First-principles data

cubic SrTiO3 (Pm-3m); HSE06+D3; E_form: -3.39 eV/atom [measured: formation enthalpy = -1671 kJ/mol (298 K, Kubaschewski's thermochemical tables)]
chalcopyrite ZnGeAs2 (I-42d); rev-vdW-DF2; average volume per atom: 23.0 Å3/atom [measured: volume = 22.40 Å³/atom (diffraction)]
Fe₂GeO₄ (Fd3̄m); PBE0; E_form: -1.70 eV/atom
NaBa4Sb3O12 (Im-3m); RPBE; high-frequency dielectric constant ε∞: 4.41
fluorite-type AuGa₂; B3LYP; shear modulus of a randomly oriented polycrystal: 15.4 GPa; tensile modulus (isotropic): 42.1 GPa; isotropic Poisson's ratio: 0.368; C11: 66.6 GPa; C12: 46.4 GPa; C13: 46.4 GPa
Na2Ta4O11 (R-3c); PBE+D3; computed smallest direct gap: 3.66 eV [measured: smallest direct gap = 4.5 eV (powder, UV-vis diffuse reflectance)]
rock-salt CrN; BLYP; E_form: -0.43 eV/atom [measured: formation enthalpy = -29.8 kcal/mol, or -0.646 eV/atom (298 K)]
scheelite O₄SrW; r2SCAN (remark: the highest of several in any direction); zone-center LO phonon frequency: 914 cm⁻¹